Q: What does r2SCAN+rVV10 give for La6PtI10 in P-1?
A: The ρ is 5.62 g cm⁻³, the E_compound − E_competing phases is 93 meV/atom and the cohesive energy per atom is 4.21 eV/atom.

Task: estimate the HSE result for MgZn7O8 in Cm.
Answer: ρ 5.31 g cm⁻³ and E_compound − E_competing phases 9 meV/atom

Task: estimate the r2SCAN+rVV10 result for rhombohedral Ga3GeTe2 in R3m.
Answer: shear modulus G 16 GPa and E-modulus 42 GPa

Task: estimate the HSE06+D3 result for orthorhombic Cs3SbSe4 in Pnma.
Answer: formation energy per atom -1.05 eV/atom

Q: What does r2SCAN+rVV10 give for MgZn5Ga3Sb3N12 in Pc?
A: The ρ is 6.09 g cm⁻³, the E_compound − E_competing phases is 0 meV/atom and the cohesive energy per atom is 3.84 eV/atom.

Q: What does r²SCAN give for Hf15OsO32 in P1?
A: The B_0 is 218 GPa.

Q: What does r²SCAN give for ZnGeN2 in I-42d?
A: The V/N is 11.3 Å^3/atom.
In the lab, ZnGeN2 (Pna21) shows a volume of 11.40 Å³/atom (diffraction).

Q: What does r2SCAN+U give for rhombohedral B2NiO6Th(10-14) in R-3?
A: The surface energy is 0.82 J/m².

Q: What does r2SCAN+rVV10 give for rhombohedral BiNaSe2 in R-3m?
A: The V/N is 26.3 Å^3/atom.

Q: What does the study of a defect (r2SCAN+rVV10, against HSE06's band edges) give for an interstitial hydrogen atom (H_i) in orthorhombic Ag2BaSe4Si in I222?
A: The energy of formation of the defect with the Fermi energy at the gap centre, in the growth limit that favours it is 1.31 eV.

Task: estimate the r²SCAN result for monoclinic C6Cl6HfLiSc6Ta2 in C2/m.
Answer: shear modulus G 55 GPa and E-modulus 133 GPa

Task: estimate the r²SCAN result for the (100) surface of RbSc3Ta2W2O16 in C2/c.
Answer: semilocal electron affinity χ = E_vac − E_C -0.56 eV and ionization energy (IE) calculated with a semilocal XC functional 3.30 eV

Task: estimate the an estimate of Ce³⁺'s light (r2SCAN+U ΔSCF and a learned potential's force constants) result for orthorhombic B3Ba5BrO9 in Pnma.
Answer: estimated ΔE_Stokes(Ce³⁺) 0.17 eV and estimated FWHM of each of the two Ce³⁺ emission bands at 300 K 164 meV

Task: estimate the an optimally tuned hybrid (PBE-based) result for uzonite (tetraarsenic pentasulfide).
Answer: tuned fraction of short-range exact exchange 24.9 % and position variance ⟨r²⟩ − ⟨r⟩² of the tuning Wannier function 2.10 Å²

Task: estimate the r²SCAN result for tetragonal As8Ge3Mg4Ti in P-4.
Answer: V/N 24.9 Å^3/atom

Q: What does HSE give for Ag3Al2Si3BO12 in C2?
A: The computed band gap is 4.14 eV.

Q: What does the study of adsorption in HSE06 (starting from r2SCAN+rVV10's structures) give for monoclinic Ba3GaSe5(11-1) in C2/m (slab: large)?
A: The adsorption energy E_ads of H at the HSE06 level is 0.19 eV.

Q: What does r2SCAN+rVV10 give for monoclinic Cd4InLiMgS12Zn5 in P2/m?
A: The formation energy per atom is -0.95 eV/atom.

Q: What does r2SCAN+U give for trigonal MoO6Ta2 in P-31m?
A: The B_0 is 192 GPa.

Task: estimate the r²SCAN result for orthorhombic Cu2Ni9V3 in Cmmm.
Answer: formation energy per atom -0.13 eV/atom

Task: estimate the r2SCAN+rVV10 result for triclinic ordered Zn2In1.5Ga1.5As3Te2 in P1.
Answer: formation energy per atom -0.41 eV/atom

Q: What does r²SCAN give for monoclinic N2Re5Ru in P2/m?
A: The net spin moment is 0.00 Bohr magnetons per atom.

Task: estimate the r2SCAN, against HSE06's band edges result for Na vacancy in Na3Cd2SbO6 in C2/m.
Answer: acceptor level above the VBM 0.92 eV and deepest defect level measured from the nearest band edge 0.92 eV

Q: What does r2SCAN+U+rVV10 give for triclinic Co5Na2O10(001) in P-1?
A: The surface energy is 0.65 J/m².

Task: estimate the r2SCAN+rVV10 result for trigonal IIrSb in P-3m1.
Answer: B_0 46 GPa

Task: estimate the r2SCAN+rVV10 result for triclinic CsS3Se3 in P-1.
Answer: net spin moment 0.00 Bohr magnetons per atom

Task: estimate the r2SCAN+rVV10 result for trigonal Ag2F30Hg4Ni3 in P-3.
Answer: V/N 12.6 Å^3/atom

Task: estimate the r²SCAN result for tetragonal Mn2Os3Si in I4/mmm (remark: the magnetic order is undecided).
Answer: net spin moment 1.00 Bohr magnetons per atom

Q: What does r2SCAN+DMFT at 600 K with U = 4.6 eV and a fixed double counting give for rhombohedral Ga4O16Ti7 in R-3m (u: 4.6, double counting: fixed, kelvin: 600)?
A: The relative DMFT spectral weight of the magnetic ions at the poorer gap edge (taken as 0 for no gap or a gap set by a wide band) is 0.00 %.

Q: What does r²SCAN give for the (130) surface of Re3BC in Cmcm?
A: The workfunction is 4.85 eV.

Task: estimate the HSE06+D3 result for monoclinic O3PtSe in C2/m.
Answer: net spin moment 0.00 Bohr magnetons per atom

Q: What does r²SCAN give for monoclinic lithium ditungstate in P21/c?
A: The shear modulus G is 30 GPa and the E-modulus is 74 GPa.